{"formula": "ClHg", "sg": "No. 221", "xc": "rev-vdW-DF2", "volume [Å³ per atom]": 23.3, "measured": "ClHg (I4/mmm): volume = 27.35 Å³/atom (diffraction)"}
{"formula": "ordered GaSe₀.₅S₀.₅", "sg": "No. 160", "xc": "HSE06@PBE", "calculated band gap [eV]": 1.87}
{"formula": "Al₁₀ReTa", "sg": "No. 149", "xc": "SCAN", "calculated band gap [eV]": 0.00}
{"formula": "ordered Sn₀.₇₅Ge₀.₂₅O₂", "sg": "No. 12", "case": "-1.6% uniaxial deformation along [010]", "xc": "rigid-ion Morse (force field)", "energy relative to the unstrained cell [meV/atom]": 3.492, "uniaxial stress, positive in tension [GPa]": -6.249}
{"formula": "Au₃In₄Sn₂", "sg": "No. 164", "case": "+1.5% uniaxial deformation along [0001]", "xc": "r2SCAN+SOC", "density of states within about 0.2 eV of the Fermi level [states/eV per atom]": 0.320}
{"formula": "O₂PtS₂Sr₂", "sg": "No. 44", "case": "+0.5% uniaxial deformation along [001]", "xc": "DFT (PBEsol)", "calculated band gap [eV]": 0.00}
{"formula": "Te₂W", "sg": "No. 160", "xc": "optB88-vdW", "shear modulus (Hill average) [GPa]": 23.49, "Young's modulus (Hill average) [GPa]": 58.11, "elastic constant C11 [GPa]": 123.7, "elastic constant C12 [GPa]": 30.37, "elastic constant C13 [GPa]": 12.37, "measured": "Te2W (Pmn21): Young's modulus = 149.1 GPa (monolayer)"}
{"formula": "Cl₄Ti", "sg": "No. 13", "case": "same cell size and shape as HfCl₄", "xc": "rev-vdW-DF2", "remark": "doubtful", "mean electron effective mass [electron masses]": 5.41}